At the HSEsol level, Ca4PrO(BO3)3 (Cm) shows a volume per atom of 12.5 Å^3/atom. Experimentally, Ca4PrO(BO3)3 (Cm) has a volume of 13.05 Å³/atom (296 K, diffraction).

According to r2SCAN0, AlB2-type NbB<sub>2</sub> has a volume per atom of 9.1 Å^3/atom.

According to revPBE, perovskite CaSnO<sub>3</sub> has a volume per atom of 13.1 Å^3/atom. Experiment gives it a volume of 12.42 Å³/atom (diffraction).

According to r2SCAN+rVV10, Na2Mg(CO3)2 (R-3) has a volume per atom of 10.2 Å^3/atom. Experimentally, Na2Mg(CO3)2 (R-3) has a volume of 10.54 Å³/atom (diffraction).

At the BEEF-vdW level, Pd2Si (P-62m) shows a volume per atom of 14.6 Å^3/atom. When Pd2Si (P-62m) is measured, the volume is 13.94 Å³/atom (diffraction).

According to rev-vdW-DF2, RbPSe<sub>6</sub> (Pca2<sub>1</sub>, orthorhombic) has a volume per atom of 28.4 Å^3/atom. As measured, it has a volume of 28.92 Å³/atom (293 K, diffraction).

According to MACE-MPA-0 (a learned potential that was trained on PBE), at its own relaxed structure and not DFT's, alpha-SnO (P4/nmm, tetragonal) has a volume per atom of 19.1 Å^3/atom. In experiments on SnO (P4/nmm), the volume is 18.13 Å³/atom (296 K, diffraction).

According to BLYP, KH<sub>3</sub>Se<sub>2</sub>O<sub>6</sub> (Pbcn, orthorhombic) has a volume per atom of 15.9 Å^3/atom.

According to BEEF-vdW, CdCl2-type MnCl<sub>2</sub> has a volume per atom of 24.9 Å^3/atom.

According to PBE0, Ni<sub>2</sub>TiSn (Fm-3m, cubic) has a volume per atom of 13.9 Å^3/atom. Experiment gives it a volume of 14.11 Å³/atom (diffraction).

At the HSE06+D3 level, Ba<sub>3</sub>Er<sub>2</sub>P<sub>4</sub>S<sub>16</sub> (Pbcn, orthorhombic) shows a volume per atom of 23.5 Å^3/atom. In the lab, it shows a volume of 24.56 Å³/atom (293 K, diffraction).

At the vdW-DF2 level, AlI<sub>3</sub> (P2<sub>1</sub>/c, monoclinic) shows a volume per atom of 45.5 Å^3/atom. When it is measured, the volume is 41.17 Å³/atom (diffraction).

According to vdW-DF-cx, BaB<sub>6</sub> (Pm-3m, cubic) has a volume per atom of 11.0 Å^3/atom. Experiment gives it a volume of 11.11 Å³/atom (diffraction).

At the r2SCAN level, rutile CrO2 (P42/mnm) shows a volume per atom of 9.4 Å^3/atom. Experiment gives it a volume of 9.50 Å³/atom (diffraction).

At the revPBE+D3 level, RbAuI3 (C2/m) shows a volume per atom of 39.5 Å^3/atom. In the lab, RbAuI3 (C2/m) shows a volume of 40.85 Å³/atom (295 K, diffraction).

At the optB88-vdW level, Hf<sub>5</sub>Sn<sub>3</sub> (P6<sub>3</sub>/mcm, hexagonal) shows a volume per atom of 21.9 Å^3/atom. In the lab, it shows a volume of 21.79 Å³/atom (diffraction).